First-principles data

crystal	symmetry	system	theory	remark	result	measured
hafnium titanium nitride (HfTiN2)	C2/m, No. 12	-	PET-OMat-S (machine-learned potential)	-	formation energy -1.79 eV per atom	-
Ge4S2TeSe	Pm, No. 6	superlattice, 2/2 stacking	LDA	-	volume 21.9 Å³ per atom	-
Nb2VTaC2N2	Pm, No. 6	superlattice, 1/1 stacking	MACE-MPA-0 (machine-learned potential)	-	formation energy -0.61 eV per atom	-
MoTe2	-	sheet, two layers, turned 180°, Te over Te	rev-vdW-DF2	-	binding energy of the two layers 0.218 J/m²	-
PbSrPI	-	two-dimensional (2D) nanosheet	HSE06	-	calculated band gap 1.69 eV	-
calcium lead chloride (CaPbCl4)	R-3m, No. 166	superlattice, 2/2 stacking	SevenNet-l3i5 (machine-learned potential)	-	formation energy -1.78 eV per atom	-
Cd2MgZnTe4	P2221	2 + 2 superlattice	PBE	doubtful: it includes the strain energy of another functional's geometry	formation energy -0.54 eV per atom	-
Si3GeSn2	Cm	-	MACE-MPA-0 (machine-learned potential)	-	shear modulus (Hill average) 25.47 GPa; Young's modulus (Hill average) 67.68 GPa; Poisson's ratio (Hill average) 0.329; Vickers hardness (empirical estimate) 3.847 GPa; longitudinal speed of sound in a polycrystal 4.792 km/s; transverse speed of sound in a polycrystal 2.422 km/s	-
vacancy-ordered double perovskite WCs2Cl6	-	-	MACE-MPA-0 (machine-learned potential)	-	volume 33.8 Å³ per atom	volume = 29.87 Å³/atom (293 K, diffraction)
SnGeS2Se2	P3m1, No. 156	superlattice, 2/2 stacking	PBE+D3(BJ)	-	bulk modulus 37 GPa	-
platinum nickel palladium germanide (Pt2NiPdGe4)	P2_1, No. 4	superlattice, 2/2 stacking	LDA	-	density of states within about 0.4 eV of the Fermi level 0.322 states/eV per atom	-
titanium nickel cobalt silicide (TiNiCo2Si2)	P2_1/c, No. 14	superlattice, 2/2 stacking	WC	-	density of states within about 0.4 eV of the Fermi level 0.745 states/eV per atom	-